Computed values

[r²SCAN] orthorhombic TaLiO3 (Pnma): volume = 10.6 Å³ per atom; vs experimental value: TaLiO3 (R3c): volume = 10.57 Å³/atom (293 K, diffraction)
[r²SCAN] monoclinic ScMgCa2Se4 (P2/m): volume = 23.0 Å³ per atom
[r2SCAN+U+rVV10] monoclinic Co2CO3Cl2 (P2_1/m): volume = 14.5 Å³ per atom
[r²SCAN] SnGe4Se5 (C2/m): volume = 23.3 Å³ per atom
[r2SCAN+rVV10] monoclinic CoSrSb2 (P2_1/m): volume = 25.8 Å³ per atom
[r²SCAN] tetragonal GaCuLaGe2 (I-4m2): volume = 19.5 Å³ per atom
[r2SCAN+U] monoclinic ScCoSr2O5 (P2_1): volume = 13.4 Å³ per atom
[r²SCAN] monoclinic ZnBa8Ge2 (C2/m): volume = 43.2 Å³ per atom
[r2SCAN+rVV10] monoclinic Bi3Mg2Sr2 (C2/m): volume = 32.8 Å³ per atom
[r²SCAN] CaYMgAl (P4mm): volume = 26.7 Å³ per atom
[r²SCAN] rhombohedral Ni7V6 (R-3m): volume = 11.8 Å³ per atom
[r²SCAN] rhombohedral Pt8RhLa3 (R-3m): volume = 19.2 Å³ per atom
[r²SCAN] monoclinic SnAg4Mg (C2/m): volume = 18.5 Å³ per atom
[r²SCAN] tetragonal TaZr5Sb2 (I4/mcm): volume = 22.3 Å³ per atom
[r²SCAN] hexagonal ordered Hf2Ga0.5Al0.5N (P-6m2): volume = 15.5 Å³ per atom
[r²SCAN] orthorhombic WCeNa2N4 (Pmn2_1): volume = 16.0 Å³ per atom